Computed values

We ran HSE06 on AgAl9P4Se8 [C2, #5] and found that its calculated band-gap energy is 2.0 eV.
When the HfHo2Os2Re6Sc(01-11) surface [P3m1, #156] is calculated with PBEsol, the specific surface energy is 2.8 J m-2.
We ran r²SCAN on Au8Ge5P11 [P1, #1] and found that its heat of formation is -0.1 eV per atom.
We ran r²SCAN on the (010) facet of Ru2TaWO8 (ruthenium tantalum tungsten oxide) [Imm2, #44] and found that its work function Φ is 5.4 eV.
When a palladium self-interstitial (Pd_i) in G-phase Pd16Si7Zr6 is calculated with r²SCAN, the binding energy of a single interstitial Pd atom is 0.34 eV, the excess volume of the cell with one added Pd atom over the pristine cell is 12.4 Å3 and the ΔM_tot of the cell on adding one Pd atom is 0.00 μ_B.
When YAl3S6 (yttrium aluminum sulfide) [P-31c, #163] is calculated with r²SCAN, the shear modulus is 7 GPa and the modulus of elasticity in tension is 19 GPa.
We ran r²SCAN on Au4Ge3P5 [Pc, #7] and found that its heat of formation is -0.1 eV per atom.
We ran r²SCAN on the (11-1) surface of Sc7CrO12 [C2/c] and found that its specific surface energy is 1.2 J m-2.
We ran RPBE on the (110) facet of Ca2ZnN2 (calcium zinc nitride) [I4/mmm, #139] and found that its N adsorption energy (RPBE) is 1.57 eV.
We ran r²SCAN on Zn13Ga2O16 (zinc gallium oxide) [I4/mmm, #139] and found that its cell volume per atom is 10 Å³/atom.
We ran an optimally tuned hybrid (PBE-based, with a spin-orbit correction) on Cd3Mg2S4Te [I-4m2, #119] and found that its calculated optimally tuned hybrid-functional separation between the lowest direct gap and the fundamental gap is 0.00 eV.
We ran HSE06 on SrCa2WO6 (strontium calcium tungsten oxide) [R3, #146] and found that its heat of formation is -2.8 eV per atom.
When CsRbNi18In16Sb4 [R3m] is calculated with r²SCAN+rVV10, the Wulff shape elongation is 1, the flatness of the Wulff construction is 8.6, the surface area fraction of the dominant form on the equilibrium crystal shape is 82 %, the average surface energy γ_avg of the Wulff particle is 0.32 J m-2 and the sphericity of the Wulff shape is 0.47.
When Ag10O13Si4 [P-1, #2] is calculated with r²SCAN, the shear modulus is 16 GPa and the modulus of elasticity in tension is 44 GPa.
We ran r²SCAN on Ti4NbC4 (titanium niobium carbide) [I4/m, #87] and found that its heat of formation is -0.9 eV per atom.
We ran r²SCAN on SnTa2O6 (tin tantalum oxide) [P31m, #157] and found that its cell volume per atom is 14 Å³/atom. Measurements on SnTa2O6 (Cc) find a volume of 12.85 Å³/atom (diffraction).
We ran r²SCAN on Ge2SiTeTh2 [Ama2, #40] and found that its ρ0λ is 64.0 10⁻¹⁶ Ω m², its best-axis resistivity scaling figure of merit ρ0 × λ is 34.5 10⁻¹⁶ Ω m², its highest ρλ among the transport axes is 392.5 10⁻¹⁶ Ω m² and its spin polarization of the current (negative for minority spin) is 0.00 %.
When Ge3N4 [P31c] is calculated with r²SCAN, the heat of formation is -0.1 eV per atom. In the lab, Ge3N4 (phase not stated) shows a formation enthalpy of -15.1 kcal/mol, or -0.0935 eV/atom (298 K).
We ran r²SCAN on the cotunnite-type BaF2(111) surface and found that its specific surface energy is 0.5 J m-2. Experimentally, BaF2 (phase not stated) has a surface energy of 0.28 J/m² ((111) face, 77 K).
We ran r²SCAN on Pb2Sc4N3 (lead scandium nitride) [P-3m1, #164] and found that its largest local moment is 0.05 μ_B, its μ0M is 0.04 T and its abs(P(EF)) is 9 %.
When the (10-11) facet of Rh5Ge3 (rhodium germanide) [R-3m, #166] is calculated with r²SCAN, the specific surface energy is 1.7 J m-2.
When the (11-21) surface of RuB [P-6m2] is calculated with RPBE, the H adsorption energy (RPBE) is -0.35 eV.
When the Li-Rh-Pd-Zn compound LiRhPd3Zn3 [R-3m, #166] is calculated with r²SCAN, the cell volume per atom is 13 Å³/atom.
When Bi7GaNi3O24Si [P2/c, #13] is calculated with r²SCAN+U (remark: the magnetic order is undecided), the total magnetic moment per atom is 0.0 μB per atom.
When the (12-2) surface of CaAl2O4 [P21/m] is calculated with r²SCAN, the specific surface energy is 1.2 J m-2.
When Sc2GaAlS6 (scandium gallium aluminum sulfide) [R3m, #160] is calculated with HSE06+D3, the calculated band-gap energy is 2.5 eV.
We ran r²SCAN on O4PbSe [I4_1/a, #88] and found that its heat of formation is -1.0 eV per atom. When O4PbSe (P21/c) is measured, the formation enthalpy is -609.2 kJ/mol (298 K).
When Cu16GaSc8Te32Y7 [Cm, #8] is calculated with HSEsol, the heat of formation is -1.0 eV per atom.
We ran r²SCAN+rVV10 on Be2CuGaHg2Te6 [C2, #5] and found that its cell volume per atom is 27 Å³/atom.
We ran r²SCAN+rVV10 on MgBe3Te4 (magnesium beryllium telluride) [Pmn2_1, #31] and found that its density is 4.68 g/cm^3, its decomposition energy (negative if stable) is 43 meV per atom and its atomisation energy per atom is 3.50 eV per atom.
When the Ta-Fe-Os-Al compound Ta2FeOsAl2 [P2_1/m, #11] is calculated with r²SCAN, the rms electron velocity at the Fermi level is 3.20 10⁵ m/s, the ωp,a is 3.03 eV, the intraband plasma frequency for b-axis polarisation is 2.80 eV and the unscreened plasma frequency along c is 3.65 eV.
When C2Hf6N5 [C2/m, #12] is calculated with r²SCAN, at 300 K with vibrations, the phonon-corrected volume V at 300 K from the r2SCAN meta-GGA is 11.85 Å³/atom.